Simulation summary

orthorhombic MgAl$_2$SiP$_4$(110) (space group Pmn2$_1$)
functional: r²SCAN+rVV10
surface energy: 0.97 J/m2

tetragonal Y$_2$Ge$_2$O$_7$
functional: r²SCAN+rVV10
average volume per atom: 13.0 Å³ per atom
observed: volume = 13.02 Å³/atom (diffraction)

CuAu-type MgIn
functional: r²SCAN+rVV10
charge-current spin polarization P$_j$ (majority spin positive): 0.00 %
root mean square Fermi velocity: 14.78 10⁵ m/s
smallest unscreened plasma frequency for any polarisation direction: 9.13 eV
resistivity–MFP product: 8.3 10⁻¹⁶ Ω m²
best-axis resistivity scaling figure of merit ρ$_0$ × λ: 8.1 10⁻¹⁶ Ω m²
worst-axis ρλ product: 8.8 10⁻¹⁶ Ω m²

CuPS (space group Pnma)
functional: r²SCAN+rVV10
average volume per atom: 17.1 Å³ per atom

NH3OF4 (space group P1)
functional: r²SCAN+rVV10
theoretical density: 1.88 g cm⁻³
decomposition energy ΔE$_d$ (compound minus competing phases): -10 meV/atom
atomisation energy per atom: 3.32 eV atom⁻¹

Sn6Ge (space group P42/ncm)
functional: HSE06
computed bandgap: 0.43 eV

tetragonal RbNaHgSnTe$_4$ (space group I$\bar{4}$)
functional: r2SCAN
electronic contribution to the dielectric constant from r2SCAN: 6.69

chalcopyrite AgAlSe2 (space group I-42d)
functional: r²SCAN+rVV10
theoretical density: 5.01 g cm⁻³
decomposition energy ΔE$_d$ (compound minus competing phases): -39 meV/atom
atomisation energy per atom: 3.79 eV atom⁻¹
observed: density = 5.07 g/cm³ (chalcopyrite, X-ray)